Calculated properties

trigonal AcZnSnH (P3m1); DFT (r2SCAN); volume per atom 21.5 Å^3/atom
tetragonal SrPtGa6 (P4/mmm); r2SCAN+rVV10; volume per atom 19.1 Å^3/atom
PdHf2Se6 (C2/m); r2SCAN+rVV10; volume per atom 23.5 Å^3/atom
orthorhombic SrMgSi (Pnma); r2SCAN+rVV10; volume per atom 25.1 Å^3/atom
cubic MgPd6Pb (Fm-3m); DFT (r2SCAN); volume per atom 16.1 Å^3/atom
tetragonal Li7O2BrCl2 (I4/mmm); DFT (r2SCAN); volume per atom 12.9 Å^3/atom
trigonal LaBiI2F (P3m1); DFT (r2SCAN); volume per atom 34.8 Å^3/atom
monoclinic Ba2EuS6 (C2); DFT (r2SCAN); volume per atom 25.9 Å^3/atom
Rb2TlCl3 (P-3m1); r2SCAN+rVV10; volume per atom 28.6 Å^3/atom
MgZn2P2 (P-3m1); DFT (r2SCAN); volume per atom 17.3 Å^3/atom
tetragonal Cs2Br5F (P4mm); r2SCAN+rVV10; volume per atom 39.1 Å^3/atom
Li2MgSnTe4 (I-42m); r2SCAN+rVV10; volume per atom 32.1 Å^3/atom
monoclinic LaTe2 (P2_1/c); DFT (r2SCAN); volume per atom 32.6 Å^3/atom [observed: LaTe2 (P4/nmm): volume 31.74 Å³/atom (diffraction)]
orthorhombic PbO (Ibam); r2SCAN+rVV10; volume per atom 19.3 Å^3/atom [observed: PbO (P4/nmm): volume 19.64 Å³/atom (diffraction)]
tetragonal BaZnSb2 (P4/nmm); r2SCAN+rVV10; volume per atom 29.8 Å^3/atom
cubic LaBi3 (Pm-3m); r2SCAN+rVV10; volume per atom 30.8 Å^3/atom
NaCdP (P63/mmc); r2SCAN+rVV10; volume per atom 21.9 Å^3/atom
TlCa2BiTe4 (Cmmm); r2SCAN+rVV10; volume per atom 33.3 Å^3/atom
cubic TiRe2Si (Fm-3m); BEEF-vdW; volume per atom 14.2 Å^3/atom
hexagonal BaCdPb (P6_3/mmc); r2SCAN+rVV10; volume per atom 34.7 Å^3/atom
LaIr2Ge2 (P4/nmm); DFT (r2SCAN); volume per atom 18.7 Å^3/atom
orthorhombic BiCl3 (Cmcm); optB86b-vdW; volume per atom 25.2 Å^3/atom [observed: BiCl3 (Pna21): volume 27.58 Å³/atom (diffraction)]
rhombohedral ordered Na0.5Li0.5Cl (R-3m); r2SCAN+rVV10; volume per atom 18.9 Å^3/atom
rhombohedral RbTaF6 (R-3); DFT (r2SCAN); volume per atom 16.2 Å^3/atom